Computed values

SrAl2S4 [P21/c] was studied in r2SCAN meta-GGA, where its D_calc equals 2.50 g/cm³, its E_compound − E_competing phases equals 67 meV/atom and its cohesive energy equals 4.61 eV atom⁻¹.
LaNi3CuZn [P2/m] was studied in r2SCAN meta-GGA, where its heat of formation equals -0.3 eV atom⁻¹.
Rh grown at 0.05 ML/s on Rh(100) held at 600 K was studied in VASP (PBE), where its surface diffusion barrier on terraces equals 0.800 eV, its step-edge descent barrier equals 1.03 eV, its log10 of the island density in cm⁻² equals 11.99, its fraction of the seed layer still exposed at 1 ML equals 27.0 % and its atoms exchanged into the seed equals 0.0 %.
Ti on nitride planes Al·Al·Al·Al·Al·Al·Al·Al·Al·Al·Al on GaN at −2.1% strain, In in channel plane 2 was studied in our DFT code (LDA) (remark: planes in order from the GaN), where its carrier density per unit area equals 43.4 10¹²/cm², its average potential barrier height equals 1.52 eV, its minimum buckling height of the nitride planes equals 0.57 angstrom, its 2D electron gas depth equals 3.39 angstrom and its energy spacing of the quantised sub-bands equals 1.13 eV.
pre-perovskite PbTiO3 [I4/m] was studied in r2SCAN meta-GGA, where its magnetic moment equals 0.0 μB/atom.
LaH2 [P3m1] was studied in r²SCAN+rVV10, where its calculated bandgap equals 0.0 eV. Experiment gives LaH2 (Fm-3m) a band gap of 0 eV (a metal, no gap).
LuPdAl2 [Cmcm] was studied in DFT (PBEsol), where its calculated bandgap equals 0.0 eV.
Within DFT (PBEsol), LuCu2InO4 [P-3m1] is found to have a volume per atom of 14 A^3/atom.
Within r2SCAN meta-GGA, CdSeO4 [Cmcm] is found to have a magnetic moment of 0.0 μB/atom.
the Si(CH2)–NH–Si dimer capped with fluorine on the left and chlorine on the right at +1.5% strain was studied in r²SCAN ΔSCF with a full core hole, where its ΔBE(Si 2p, right atom) equals 1.53 eV.
Within DD-r²SCANH with spin-orbit coupling, Rb4CuCl5 [C2/m] is found to have a calculated bandgap of 7.6 eV.
Within DFT (PBE), the (110) surface of cubic antiperovskite Ba3SbN [Pm-3m] (another cut) is found to have a specific surface energy of 0.8 J/m2.
Within r2SCAN meta-GGA, Li2HfTeO6 [R3] is found to have a heat of formation of -2.3 eV atom⁻¹.
Within r²SCAN+rVV10, LiPO3 [P31] is found to have a volume per atom of 12 A^3/atom. As measured, LiPO3 (P21/c) has a volume of 11.91 Å³/atom (diffraction).
A Li_Zn center in zinc-blende ZnS [F-43m] was studied in r²SCAN, against HSE06's band edges, where its acceptor transition level of the dopant relative to the valence-band maximum equals 0.38 eV and its trap depth of the deepest defect level, relative to the nearest band edge equals 0.38 eV.
Within VASP (PBEsol with hybrid band edges), Ge:Ga ([Ga] = 10^18 cm⁻³) grown at 900 °C (remark: in holes, at the solubility limit) is found to have a log10 of the maximum achievable doping in cm⁻³ of 20.67.
Within r2SCAN meta-GGA, Ba2AuAl [P21/m] is found to have a magnetic moment of 0.0 μB/atom.
Si: the Si(001) surface with 4 N and 2 H added, structure c7678a was studied in r2SCAN meta-GGA, where its total energy change from the initial state equals -6.11 eV.
The (100) facet of RhCuGa2 [Cmme] was studied in r2SCAN meta-GGA, where its specific surface energy equals 1.4 J/m2.
10^20.65 cm⁻³ Nb-doped WS2 from growth at 1100 °C and anion share 0.92 was studied in VASP (PBEsol with hybrid band edges), where its log10 of the hole concentration in cm⁻³ equals 20.65, its acceptor ionization energy equals 0.186 eV, its solid solubility as log10(atoms/cm³) equals 20.58 and its supersaturation (μ − μ_sat) equals 0.0525 eV.
Within r2SCAN meta-GGA, the (001) facet of Hf3Te2 [I4/mmm] is found to have a work function of 4.0 eV.
Within HSE06, with the vacuum from r²SCAN+rVV10, the (100) surface of Tl2Cu2SiO4 [C2/c] is found to have an ionisation energy calculated with HSE06 of 5.00 eV and a depth of the HSE06 conduction band edge below the vacuum level at the most stable surface of 2.23 eV.
The (10-14) surface of ScGa5(BO3)6 [P-3] was studied in r2SCAN meta-GGA, where its IP equals 7.6 eV.
Within PBE barriers and bonds in kinetic Monte Carlo, Pd deposited on +2%-strained Pd(100) at 720 K and 100 ML/s is found to have a log10 of the island density in cm⁻² of 12.29 and a fraction of the seed layer still exposed at 1 ML of 3.00 %.
Within DFT (PBE), the (110) facet of alpha-MoSi2 is found to have a specific surface energy of 2.2 J/m2.
CrB-type ScSi [Cmcm] was studied in r2SCAN meta-GGA, where its D_calc equals 3.35 g/cm³, its E_compound − E_competing phases equals -78 meV/atom, its cohesive energy equals 5.22 eV atom⁻¹ and its total DOS at the Fermi energy equals 0.49 per eV per atom. Measurements on it find a density of 3.36 g/cm³ (CrB type).
Within r²SCAN+rVV10, LiRhBi [P4/nmm] is found to have a K_0 of 56 GPa, a modulus of rigidity of 21 GPa and a Young's modulus E of 57 GPa.
Ge with 50% Si, doped with 10^19.2 cm⁻³ B, grown at 900 °C was studied in VASP (PBEsol with hybrid band edges) (remark: in holes, at the solubility limit), where its log10 of the maximum achievable doping in cm⁻³ equals 19.31.
Within HSE06 hybrid DFT, PbSbO2I [I4mm] is found to have a calculated minimum direct band gap of 2.65 eV. Measurements on PbSbO2I (alloy, I4/mmm) find a band gap of 2.48 eV (UV/Vis diffuse reflectance).
Within r2SCAN meta-GGA, BiF3 [Pnma] is found to have a D_calc of 7.94 g/cm³, an E_compound − E_competing phases of -314 meV/atom and a cohesive energy of 3.84 eV atom⁻¹. As measured, BiF3 (phase not stated) has a density of 8.3 g/cm³ and a cohesive energy of 3.47 eV per atom (heats of formation).
germanium-doped BP containing 40 mol% BAs, with a dopant concentration of 10^16.8 cm⁻³, after growth in 10^−3 bar of hydrogen at 850 °C and anion share 0 followed by annealing at 575 °C was studied in VASP (PBEsol with hybrid band edges) (remark: in holes, at the solubility limit), where its log10 of the maximum achievable doping in cm⁻³ equals 17.24.
SiO2: α-quartz with 1 O and 3 H added, and 1 Si removed, structure 31ae23 was studied in r2SCAN meta-GGA, where its total energy change from the initial state equals -0.29 eV.